compound & space group & system & functional & remark & result & experiment \\
\hline
TiIrCoCu & F-43m & - & r2SCAN+rVV10 & doubtful: it includes the strain energy of another functional's geometry & E_f -0.32 eV per atom & - \\
VFeCoAg & Pmmm & - & DFT-r2SCAN & doubtful: it relaxed to a cell whose proportions differ from the given one's by over 8% & net spin moment 0.38 μB per atom & - \\
CF4 & C2/c & at 8 GPa & HSE06+D3 & without LO-TO splitting & maximum zone-center phonon frequency (no LO-TO splitting) 1371 1/cm & - \\
LiZnIn & C2/m & - & PET-OMAD-S (machine-learned potential) & - & lowest optical phonon frequency at Γ (imaginary shown as negative) 51.57 1/cm & - \\
LaPdCuZn & R3m & -1.5% biaxial strain in the (0001) plane & WC & - & density of states N(E) averaged over approximately EF ± 0.2 eV 0.622 states/eV per atom; mean Fermi velocity ⟨vF⟩ 4.889 10⁵ m/s & - \\
MnNi4Ge6 & I-42m & - & DFT-r2SCAN & - & E_f -0.08 eV per atom & - \\
HfTa2Fe3 & P4/mmm & - & DFT-HSE06 & - & net spin moment 0.37 μB per atom & - \\
Cs4ZnCdSb2H2 & Pm & - & PBEsol0 & - & calculated energy band gap 2.53 eV & - \\
Ti2Al3Co3 & R-3m & - & EAM (force field) & - & bulk modulus 125 GPa & - \\
Ta3C & Cmcm & - & r2SCAN+rVV10 & - & density of states N(E) averaged over approximately EF ± 0.2 eV 0.425 states/eV per atom & - \\
BaPbTaNbO6 & F-43m & - & DFT (LDA) & - & E_f -2.87 eV per atom & - \\
half-Heusler ScAuSn & F-43m & - & DFT-r2SCAN & - & theoretical density 8.867 g cm⁻³; mean nearest-neighbor separation 2.799 Å; unit-cell parameter a 6.464 Å; minimum distance from Au to any other atom 2.799 Å & a = 6.419 Å (diffraction) \\
iodide of Millon's base (Hg2NI) & - & - & DSH+SOC & - & calculated minimum direct band gap 2.027 eV & - \\
V4W4Sn & Imm2 & at 8 GPa & SCAN+rVV10 & - & calculated energy band gap 0.00 eV & - \\
Li2TeF6 & P-31m & P-31m order with 33% unlike pairs & DFT-r2SCAN & - & V/N 11.1 Å^3/atom & - \\
Zn2SiS4 & I-42d & - & vdW-DF-cx & - & V/N 19.6 Å^3/atom & - \\
CsCl-type InSe & Pm-3m & - & DFT-r2SCAN & - & E_f -0.25 eV per atom & InSe (phase not stated): formation enthalpy = -28.2 kcal/mol (298 K, combustion calorimetry) \\
MgSnSb2O8 & C2/m & - & DFT-HSE06 & - & calculated energy band gap 2.51 eV & - \\
Fe2P2O7 & C2/m & -0.5% uniaxial strain along [010] & DFT-PBEsol & doubtful: the gap is so narrow that the bands may be inverted & directional harmonic mean hole mass ⟨1/mh*⟩⁻¹ 5.190 mₑ & - \\
Au2AgSb & P4/mmm & - & DFT-PBEsol & - & bulk modulus 119 GPa & - \\
Ni4SnSiO8 & F-43m & spins parallel & r2SCANh & - & largest single-site spin moment (m_max) 1.695 μB & - \\
MgCu2GeTe4 & Pmm2 & - & DFT-PBEsol & - & V/N 28.0 Å^3/atom & - \\
Mo2Co3Si4 & Imm2 & +2.4% biaxial strain in the (001) plane & DFT-r2SCAN & - & V/N 13.9 Å^3/atom & - \\
CoPd3Au2Sn8 & Pm & - & PET-OMat-S (machine-learned potential) & - & G_VRH 23.26 GPa; isotropic Young's modulus in the Voigt–Reuss–Hill (VRH) scheme 63.39 GPa; Poisson's ratio (Voigt–Reuss–Hill average) 0.362; polycrystalline P-wave velocity 3.406 km/s; vt (polycrystal) 1.583 km/s; Debye temperature (elastic) 189.4 K & - \\
C5H5ClIP & P21/m & - & vdW-DF & - & calculated energy band gap 3.04 eV & - \\
CsAu2As & Cmcm & - & DFT-HSE06 & - & calculated energy band gap 1.58 eV & - \\
CdSiAs2 & Ama2 & - & MACE-MPA-0 (machine-learned potential) & - & V/N 25.5 Å^3/atom & - \\
Ta4Pt5Pd & P4/mmm & +4.5% uniaxial strain along [100] & DFT-r2SCAN & - & V/N 16.2 Å^3/atom & - \\
La2TaNbO8 & P2 & +2.25% shear strain between [100] and [010] & DFT-PBEsol & - & directional harmonic mean hole mass ⟨1/mh*⟩⁻¹ 1.892 mₑ; strain energy per atom 1.281 meV per atom; shear stress σs 1.347 GPa & - \\
Y2CoPdC & P4/mmm & - & DFT-PBEsol & - & V/N 17.1 Å^3/atom & - \\
Ga6Al2Se5S3 & P3m1 & -1.5% biaxial strain in the (0001) plane & HSE06+D3 & - & relative change in the (0001) interplanar spacing 0.922 % & - \\
GaB3N2P2 & - & 2D form, +2% uniaxial strain in its plane, at right angles to a shortest lattice vector & DFT-PBEsol & doubtful & VBM depth below vacuum 5.10 eV & - \\